HfZr2STe5 (space group Cm, no. 8) by LDA => calculated band gap 0.00 eV
La3ScAl5Ga6 (space group F222, no. 22) by SG4 => density of states within about 0.4 eV of the Fermi level 0.473 states/eV per atom
Cu3Ag (space group Pmm2) by LDA (remark: doubtful) => mean Fermi velocity 9.414 10⁵ m/s
Sn2TiO4 (space group P42/mbc, no. 135), uniaxial [110] strain of -3% by AM05 => calculated band gap 0.96 eV [expt.: Sn2TiO4 (P42/mbc): optical gap 1.5 eV (roughly, the onset of the photovoltage, at an unstated temperature, by surface photovoltage spectroscopy, on a powder)]
Rb2Sc2P2S (space group I4/mmm, no. 139) by WC => density of states within about 0.2 eV of the Fermi level 0.337 states/eV per atom
B2 RuAl (space group Pm-3m) by LDA => volume 12.9 Å³ per atom [expt.: volume 13.39 Å³/atom (diffraction)]
Co2Pt (space group Cmcm, no. 63), uniaxial [100] strain of -1.2% by HSE06 => density of states within about 0.2 eV of the Fermi level 0.329 states/eV per atom, spin polarisation near the Fermi level -21.60 %, largest spin moment on one atom 2.226 μB
MgHgCd2Te4 (space group R3m, no. 160) by PBE0 => calculated band gap 1.73 eV
Pb6CdSnSe8 (space group P2/m, no. 10) by AM05 (remark: doubtful: it includes the strain energy of another functional's geometry) => energy of formation -0.55 eV per atom
Co2AlSn (space group Cmcm) by r2SCAN (remark: doubtful: it includes the strain energy of another functional's geometry) => energy relative to the P4/mmm order with 67% unlike pairs -16.34 meV/atom
Sc3FeIn (space group Pm-3m, no. 221) by r2SCAN => Poisson's ratio (Hill average) 0.333, longitudinal speed of sound in a polycrystal 4.771 km/s, transverse speed of sound in a polycrystal 2.386 km/s, elastic Debye temperature 283.8 K
Ni7Ge (space group Pmm2, no. 25) by MACE-MPA-0 (machine-learned potential) => energy of formation -0.11 eV per atom
Ti5Ga3 (space group Cmmm, no. 65) by r2SCAN (remark: doubtful: a label or description may not fit the structure that was computed) => lattice constant a 6.200 Å, lattice constant b 9.098 Å
MnPt7 (space group I4/mmm, no. 139) by PBEsol => density of states within about 0.2 eV of the Fermi level 1.087 states/eV per atom, spin polarisation near the Fermi level 23.13 %, largest spin moment on one atom 3.649 μB
molybdenum trioxide (MoO3) (space group Cc, no. 9) by HSE06 => onset of strong absorption (10 per μm) 4.356 eV, reflectance at 589 nm 17.65 %, refractive index at 589 nm 2.449, extinction coefficient at 589 nm 0.000, refractive index at 193 nm 1.325, extinction coefficient at 193 nm 2.084 [expt.: MoO3 (Pnma): refractive index 2.3]
Zn2Hg2SSe3 (space group P3m1) by PET-MAD-S 1.6 (machine-learned potential) => energy of formation -0.54 eV per atom
Ba4SrMgN2Bi2 (space group Cmmm, no. 65) by PBEsol => shear modulus (Hill average) 30.67 GPa, Young's modulus (Hill average) 74.51 GPa, Poisson's ratio (Hill average) 0.215, longitudinal speed of sound in a polycrystal 3.683 km/s, transverse speed of sound in a polycrystal 2.219 km/s, elastic Debye temperature 236.4 K
BeHgZn2Te2Se2 (space group P1) by PBEsol => volume 24.9 Å³ per atom
InGa6N3As4 (space group R3m, no. 160) by SevenNet-l3i5 (machine-learned potential) (remark: without LO-TO splitting) => top optical phonon 496 cm⁻¹
CH7N7O4 (space group Pc, no. 7), biaxially strained by +3.6% in the (001) plane by PET-OMAD-S+D3(BJ) (machine-learned potential) => volume 9.2 Å³ per atom [expt.: unstrained CH7N7O4 (Pc): volume 9.59 Å³/atom (293 K, diffraction)]
Li2Gd2Fe5Cu3 (space group Pmmm, no. 47) by PBE+U => lattice constant a 4.154 Å, lattice constant b 4.976 Å, lattice constant c 8.772 Å
Fe3Co4Ge (space group P4/mmm, no. 123) by PBEsol+DMFT => largest lasting moment of a d shell in the paramagnet 2.493 μB, largest instantaneous moment of a d shell 2.726 μB
PbSn2ZnTe4 (space group Pmm2), at 1.5 GPa by r2SCAN (remark: doubtful) => refractive index at 589 nm 4.590
TaCo5 (space group C2/m, no. 12) by PBEsol+SOC => calculated band gap 0.00 eV
Sr2TiRuO6 (space group Fm-3m) by PET-OMat-S (machine-learned potential) => longitudinal speed of sound in a polycrystal 7.255 km/s, transverse speed of sound in a polycrystal 4.049 km/s, elastic Debye temperature 581.2 K
C4H4Cl2 (space group P-1, no. 2), external pressure of 4.5 GPa by HSE06+D3 => mean electron mass 0.79 electron masses
trirutile manganese antimonate by HSE06 (remark: not the ground state) => net moment 0.56 μB per atom [expt.: MnSb2O6 (trigonal chiral layered, P321): saturation moment per atom 0.5444 μB (powder, in a saturating field, 2.4 K, pulsed-field magnetisation)]
Ti2TaMo5 (space group P42/mmc, no. 131) by EAM (force field) => shear modulus (Hill average) 94.71 GPa, Young's modulus (Hill average) 246.8 GPa, highest zone-centre vibration of the computed cell 298.3 cm⁻¹, energy relative to the I4/mmm order -8.567 meV/atom, Poisson's ratio (Hill average) 0.303, longitudinal speed of sound in a polycrystal 5.887 km/s
W4Ir2PtAg (space group Pmm2), +0.5% biaxial strain in the (001) plane by PET-MAD-S 1.6 (machine-learned potential) => volume 15.3 Å³ per atom
Cd4SSe2Te (space group P-4m2, no. 115) by Stillinger-Weber (force field) => volume 28.4 Å³ per atom
Cs3MnCl5 (space group I4/mcm, no. 140) by r2SCAN+rVV10 => volume 33.6 Å³ per atom
B3AlP3As (space group Pmm2, no. 25) by SCAN+rVV10 => volume 14.0 Å³ per atom